{"formula": "Ce2AgAuGe2", "sg": "P3m1", "xc": "PBEsol", "remark": "doubtful", "mean density of states in a window of roughly ±0.2 eV centred on EF [states/eV per atom]": 2.699}
{"formula": "C18H10Cl2", "sg": "P-1, No. 2", "case": "at 6 GPa", "xc": "r2SCAN+D3(BJ)", "V/N [A^3/atom]": 8.4, "measured": "C18H10Cl2 (P-1) at ambient pressure: volume 10.80 Å³/atom (293 K, diffraction)"}
{"formula": "Sc2BiS", "sg": "R-3m, No. 166", "xc": "r2SCAN", "mean density of states in a window of roughly ±0.2 eV centred on EF [states/eV per atom]": 0.500, "average electron speed at the Fermi level [10⁵ m/s]": 4.475, "GH [GPa]": 47.70, "Hill Young's modulus EH [GPa]": 119.4, "elastic stiffness c11 [GPa]": 132.0, "elastic stiffness c12 [GPa]": 39.61}
{"formula": "Co4Ni4N", "sg": "I4/mmm, No. 139", "case": "+3.6% uniaxial strain along [001], other dimensions held", "xc": "rev-vdW-DF2", "mean density of states in a window of roughly ±0.2 eV centred on EF [states/eV per atom]": 1.466, "spin polarization ratio near the Fermi energy [%]": -61.44, "highest spin magnetic moment among all atomic sites [Bohr magnetons]": 1.270}
{"formula": "FeRh2Ga3", "sg": "P4/mmm", "case": "on the lattice of FeRh2Al3", "xc": "PET-OMat-S (machine-learned potential)", "elastic stiffness c44 [GPa]": 92.20, "polycrystalline Poisson's ratio ν (Hill average)": 0.311, "longitudinal sound velocity vl (polycrystalline) [km s⁻¹]": 5.713, "transverse elastic wave velocity in the polycrystal [km s⁻¹]": 2.990, "Debye characteristic temperature from elastic data [K]": 424.5}
{"formula": "V2Re7", "sg": "P-3m1, No. 164", "case": "-1.6% biaxial strain in the (0001) plane", "xc": "r2SCAN+SOC", "V/N [A^3/atom]": 14.1}
{"formula": "AlSe2", "sg": "P-3m1", "xc": "PBEsol+D3(BJ)", "calculated band-gap energy [eV]": 0.00}
{"formula": "RuCo2GeSi2", "sg": "Amm2, No. 38", "xc": "HSE06", "magnetic moment [μB/atom]": 0.32}
{"formula": "ordered SnSe0.5Te0.5", "case": "isolated sheet, +1.2% biaxial strain in its plane", "xc": "HSE12", "ionisation energy [eV]": 4.48}
{"formula": "Fe7Co3PdNi3", "sg": "P4mm, No. 99", "xc": "r2SCAN", "remark": "doubtful: it relaxed to a cell whose proportions differ from the given one's by over 8%", "calculated band-gap energy [eV]": 0.00}
{"formula": "Ba4YAsO8", "sg": "Cmmm, No. 65", "xc": "SevenNet-0 (machine-learned potential)", "ΔHf [eV per atom]": -2.61}
{"formula": "ordered Zn0.8Hg0.2S0.4Te0.6", "sg": "Cm, No. 8", "xc": "HSE06", "calculated Eg^dir [eV]": 1.528}
{"formula": "CsTaSb2O8", "sg": "C2/m, No. 12", "xc": "PBEsol", "conduction-band effective mass [m_0]": 0.88}
{"formula": "La2Cu2Se5", "sg": "P4_2/m, No. 84", "xc": "PBEsol", "calculated band-gap energy [eV]": 0.00}
{"formula": "ordered W0.5Mo0.5S1.5Se0.5", "case": "isolated sheet, -1% uniaxial strain in its plane, at right angles to a shortest lattice vector", "xc": "WC", "orientationally averaged effective hole mass (harmonic average) [m_0]": 0.489}
{"formula": "Li2ZnGeS2Se2", "sg": "Fmm2, No. 42", "xc": "LDA", "V/N [A^3/atom]": 20.5}
{"formula": "MgHg5SeTe5", "sg": "P3m1, No. 156", "case": "-1.5% uniaxial strain along [1-100]", "xc": "r2SCAN", "193 nm refractive index": 1.700, "extinction coefficient k at 193 nm": 2.095}
{"formula": "Sc2Rh4ZnGe", "sg": "R-3m, No. 166", "xc": "r2SCAN", "V/N [A^3/atom]": 14.7}
{"formula": "RuPd2NiSi4", "sg": "Pm, No. 6", "xc": "r2SCAN", "V/N [A^3/atom]": 13.7}
{"formula": "rosiaite (lead metaantimonate)", "xc": "HSE06", "calculated Eg^dir [eV]": 3.755, "orientationally averaged effective hole mass (harmonic average) [m_0]": 0.627}
{"formula": "PSeCl", "sg": "P2_1/m, No. 11", "xc": "r2SCAN+D3(BJ)", "remark": "doubtful: it relaxed to a cell whose proportions differ from the given one's by over 8%", "orientationally averaged effective hole mass (harmonic average) [m_0]": 1.150, "median energy of optical transitions [eV]": 4.263}
{"formula": "Sn7Si4C3", "sg": "R3m", "xc": "r2SCAN", "mean density of states in a window of roughly ±0.4 eV centred on EF [states/eV per atom]": 0.278}
{"formula": "HgZn5S5Se", "sg": "P3m1, No. 156", "xc": "Stillinger-Weber (force field)", "elastic stiffness c44 [GPa]": 24.56, "polycrystalline Poisson's ratio ν (Hill average)": 0.350, "longitudinal sound velocity vl (polycrystalline) [km s⁻¹]": 4.878, "transverse elastic wave velocity in the polycrystal [km s⁻¹]": 2.343, "Debye characteristic temperature from elastic data [K]": 283.4}
{"formula": "C12H4I4Te2S4", "sg": "P-1", "xc": "rVV10", "B0 [GPa]": 15}
{"formula": "Cr4Mo3", "sg": "C2/m", "case": "+2.25% biaxial strain in the (001) plane, other dimensions held", "xc": "PBEsol", "589 nm reflectivity [%]": 62.19, "589 nm refractive index": 3.696, "extinction coefficient k at 589 nm": 4.129, "193 nm refractive index": 0.760, "extinction coefficient k at 193 nm": 2.512}
{"formula": "NbMnPtAl", "sg": "F-43m, No. 216", "xc": "OFR2", "mean density of states in a window of roughly ±0.2 eV centred on EF [states/eV per atom]": 0.772, "average electron speed at the Fermi level [10⁵ m/s]": 2.369, "spin polarization ratio near the Fermi energy [%]": 54.99, "highest spin magnetic moment among all atomic sites [Bohr magnetons]": 0.809}
{"formula": "Cu2Bi2O2SSe", "sg": "P4mm, No. 99", "xc": "r2SCAN+D4", "conduction-band effective mass [m_0]": 0.27}
{"formula": "CaAg2SnSe4", "sg": "I-42m, No. 121", "case": "on the lattice of CaAg2SnS4", "xc": "DD-RSH-CAM", "calculated band-gap energy [eV]": 2.06}
{"formula": "ordered AuInTe0.25Se1.75", "sg": "Pm, No. 6", "xc": "PBEsol", "orientationally averaged effective hole mass (harmonic average) [m_0]": 0.442}
{"formula": "KAg3F6", "sg": "Cmmm", "xc": "PBEsol", "calculated band-gap energy [eV]": 0.00}
{"formula": "In2Si2O7", "sg": "C2/m", "case": "-1% uniaxial strain along [001]", "xc": "PBEsol", "V/N [A^3/atom]": 12.0, "measured": "unstrained In2Si2O7 (C2/m): volume 11.89 Å³/atom (300 K, diffraction)"}
{"formula": "IrCo2Ni2", "sg": "P4/n, No. 85", "xc": "BEEF-vdW", "magnetic moment [μB/atom]": 1.05}